wurtzite InAs [P63mc] by HSE → computed E_g^dir 0.498 eV [experiment: InAs (wurtzite, P63mc): band gap 0.48 eV (nanostructure, 10 K, polarized photocurrent spectroscopy)]
Ge2NiPt [Pmc21], -1.6% biaxial strain in the (001) plane by GGA-PBE → DOS within ~0.2 eV of E_F 0.285 states/eV per atom, ΔE vs. the undeformed cell 4.223 meV atom⁻¹, average in-plane stress (tensile positive) -2.635 GPa
ordered Sn0.5Si0.5O2 [Cc] by LAK (remark: doubtful) → orientationally averaged effective hole mass (harmonic average) 3.769 mₑ
ordered Ga0.5Al0.5Sb [P-4m2] by DFT-LDA → atomic volume 28.1 Å³/atom
Cd2PI, sheet by GGA-PBE → CBM depth below vacuum 3.68 eV
hexagonal La2O2S [P-3m1] by GGA-PBE (remark: without LO-TO splitting) → highest optical phonon frequency at Γ 393 cm-1
V2Zr2C3N [R-3m] by PET-MAD-S 1.6 (machine-learned potential) → frequency of the lowest Γ-point optical mode (negative values denote imaginary frequencies) 13.71 cm-1
CN4Ti4W [Imm2] by GGA-PBE → heat of formation -1.22 eV atom⁻¹
Ge5Si [P-3m1], -2% biaxial strain in the (0001) plane by Tersoff (force field) → atomic volume 21.5 Å³/atom
ClHLi2 [R-3m], +3% uniaxial strain along [1-100] by GGA-PBEsol → atomic volume 12.9 Å³/atom
GeSi4C4Sn [Imm2], +3% biaxial strain in the (001) plane, other dimensions held by GGA-PBEsol → computed band-gap energy 0.00 eV
O6SiSnZn2 [R3] by rigid-ion Morse (force field) → elastic modulus C44 88.87 GPa, Poisson's ratio (Voigt–Reuss–Hill average) 0.308, longitudinal wave velocity of the polycrystalline aggregate 7.411 km s⁻¹, transverse elastic wave velocity in the polycrystal 3.904 km s⁻¹, elastic Debye temperature θ_D 605.9 K
Ag3Sb [Pmmn] by SCAN → DOS within ~0.2 eV of E_F 0.199 states/eV per atom
PtPd2 [I4/mmm], +1% uniaxial strain along [100] by EAM (force field) → atomic volume 14.7 Å³/atom
ordered Ga0.5Al0.5N [P3m1] by PET-OMat-S (machine-learned potential) (remark: without LO-TO splitting) → highest optical phonon frequency at Γ 688 cm-1
AlCNbTi [P-6m2] by r²SCAN → volumetric mass density 5.274 g/cc, average nearest-neighbor distance ⟨d_NN⟩ 2.317 Å
Cu3Pt [Pmmm] by GGA-PBE → DOS within ~0.2 eV of E_F 0.364 states/eV per atom, Fermi-surface average of v_F 6.834 10⁵ m/s
AlGa6N7 [C2/m] by optB88-vdW → computed band-gap energy 0.68 eV
AgAlCu [P3m1], at 3 GPa by r²SCAN → ΔV/V -2.388 %
Cl6K2Ta [Fm-3m] by MACE-MPA-0 (machine-learned potential) → atomic volume 29.1 Å³/atom [experiment: volume 27.72 Å³/atom (293 K, diffraction)]
HfZr2SiO8 [Pmm2] by MACE-MPA-0 (machine-learned potential) → frequency of the lowest Γ-point optical mode (negative values denote imaginary frequencies) -222.1 cm-1
Cd6SSeTe4 [P3], -1.2% uniaxial strain along [1-100] by r²SCAN → atomic volume 32.2 Å³/atom
Ba2HfO6Zr [P4/mmm], +2.25% uniaxial strain along [001] by GGA-PBEsol → ΔE vs. the undeformed cell 6.145 meV atom⁻¹, uniaxial stress (+ tensile, − compressive) 6.023 GPa
CdMnSe2 [Cm], +0.75% uniaxial strain along [001] by DFT-LDA → maximum atom-resolved spin moment 3.978 μ_B
NbO4Ru [Cmmm] by r2SCAN+rVV10 → DOS within ~0.2 eV of E_F 0.363 states/eV per atom, DOS spin polarization near E_F -68.36 %, maximum atom-resolved spin moment 0.991 μ_B
Cu2Se4ZnZr [I-42m] by PET-MAD-S 1.6 (machine-learned potential) → G_Hill 12.93 GPa, modulus of elasticity (Hill average) 36.41 GPa, elastic modulus C11 75.72 GPa, elastic modulus C12 67.53 GPa, elastic modulus C13 57.06 GPa, elastic modulus C33 76.32 GPa
VMoO5 [I4mm] by PET-MAD-S 1.6 (machine-learned potential) → atomic volume 16.3 Å³/atom [experiment: VMoO5 (P4/n): volume 13.30 Å³/atom (diffraction)]
CdSeTeZn [P3m1], -0.8% uniaxial strain along [11-20] by HSE06@PBE → computed E_g^dir 1.529 eV
CuRh [P-6m2], -1% biaxial strain in the (0001) plane by SCAN → average in-plane stress (tensile positive) -4.372 GPa
Br3Li2 [R-3c] by PBE+D4 → computed band-gap energy 0.00 eV
Hf3O16Ti2Zr3 [C2], +1% biaxial strain in the (010) plane by PBE0 → computed band-gap energy 5.78 eV
CoGe2Ni3Si2 [Pmm2], -3.6% uniaxial strain along [010] by r²SCAN → lattice parameter along the a axis 3.212 Å, b 3.165 Å, unit cell dimension c 18.93 Å, volumetric mass density 7.531 g/cc, average nearest-neighbor distance ⟨d_NN⟩ 2.332 Å, smallest first-neighbour distance of nickel 2.260 Å